Computed values

| crystal | symmetry | system | measured | theory | remark | bulk modulus K [GPa] |
|---|---|---|---|---|---|---|
| Hf2PtNiGe2 | R3m | - | - | MACE-MPA-0 (machine-learned potential) | - | 160 |
| InLaSeTe | R3m | - | - | BLYP | - | 18 |
| Cd2SnSe3S | Cm | - | - | PET-MAD-S 1.6 (machine-learned potential) | - | 27 |
| Au6MnTi | P4/mmm | - | - | MACE-MPA-0 (machine-learned potential) | - | 127 |
| Mg3Ga2O6 | R3m | - | - | MACE-MPA-0 (machine-learned potential) | - | 143 |
| Y2STeH2 | P-3m1 | - | - | SevenNet-l3i5 (machine-learned potential) | - | 86 |
| L12 Cu3Pd | - | - | - | GGA-PBEsol | - | 178 |
| ordered Hf3Zr0.5Ti0.5N | P4/mmm | - | - | GGA-PBEsol | - | 158 |
| TaZr2C2 | C2/c | - | - | PET-OMat-S (machine-learned potential) | - | 172 |
| GaPtCr | P3m1 | - | - | r²SCAN | doubtful: the cell is unstable against strain in DFT | 150 |
| Ga4B3As7 | R3m | - | - | PET-OMAD-S+D3(BJ) (machine-learned potential) | - | 87 |
| Nb2W4C3N3 | P3m1 | - | - | GGA-PBEsol | - | 370 |
| NbCa2O3 | C2/m | - | - | PET-OMat-S (machine-learned potential) | - | 123 |
| Mn3Ge | Pm-3n | - | Mn3Ge (hexagonal, P63/mmc): bulk modulus 66 GPa (resonant ultrasound spectroscopy) | MACE-MPA-0 (machine-learned potential) | - | 119 |
| Al2Ni3PdTi2 | P3m1 | - | - | PET-OMat-S (machine-learned potential) | - | 149 |
| Al2NbZr3C2 | P-3m1 | P-3m1-ordered, unlike-pair fraction 17% | - | MACE-MPA-0 (machine-learned potential) | - | 137 |
| CuLiSe | P63/mmc | - | - | vdW-DF3-opt2 | - | 51 |
| SiGe9 | I-4m2 | - | - | MACE-MPA-0 (machine-learned potential) | - | 75 |
| In2Ga2AlSb5 | C2 | - | - | PET-OMat-S+D3(BJ) (machine-learned potential) | - | 46 |
| Al2Ag2Sr | P4/nmm | - | - | GGA-PBEsol | - | 66 |
| Co3Sb | Pm-3m | - | - | vdW-DF-cx | - | 212 |
| ordered HgS0.25Te0.75 | P-43m | - | - | Stillinger-Weber (force field) | - | 47 |
| α-Np | - | - | bulk modulus 118 GPa (295 K, energy-dispersive X-ray diffraction in a diamond anvil cell to 52 GPa) | GGA-PBEsol | - | 199 |
| Co2Sn3Pb | Fmm2 | - | - | PET-OMat-S (machine-learned potential) | - | 85 |
| GaCrAg2O4 | C2/m | - | - | MACE-MPA-0 (machine-learned potential) | - | 143 |
| Sr2Au2InGa5 | C2 | - | - | PET-OMat-S (machine-learned potential) | - | 53 |
| SC16 AlAs | - | - | AlAs (cubic, F-43m): bulk modulus 78 GPa | GFN1-xTB (tight binding) | - | 67 |
| Na3Sc3Ga2N6 | P-6 | - | - | SevenNet-l3i5 (machine-learned potential) | - | 80 |
| VAg2CuS3Se | Cm | - | - | r²SCAN | - | 29 |
| MnPtSi2 | P21 | - | - | MACE-MPA-0 (machine-learned potential) | - | 77 |
| Co4CdIn3 | P4/mmm | on the lattice of Co4ZnIn3 | - | PET-OMat-S (machine-learned potential) | - | 165 |
| VKSe2 | P63/mmc | - | - | MACE-MPA-0 (machine-learned potential) | - | 43 |